Compound; Symmetry; System; Theory; Remark; Volume [Å3/atom]; expt.
Y2NiCoO6; P-6m2; -; DFT-PBEsol; not the ground state; 11.8; -
ordered Ga₀.₂Sc₀.₈N; I4/m; -; DFT-PBEsol; -; 10.9; -
InGa₂N₃; P3m1; -; DFT (LDA); -; 12.4; -
Ti₄CdSnC₂; P6̄m2; ε_biax = +1.2% in the (0001) plane; DFT (LDA); -; 14.4; -
Sr2BiTaO6; P4/mmm; -; DFT-PBE; -; 15.6; -
ordered W₀.₅Mo₀.₅O₃; Pmm2; -; DFT-PBE; -; 14.4; -
fluorite TiO2; Fm-3m; -; DFT-PBE; -; 9.4; TiO2 (P42/mnm): volume 10.41 Å³/atom (diffraction)
Ta₅NbRu₆; C2/m; at 6 GPa; DFT-PBEsol; -; 15.2; -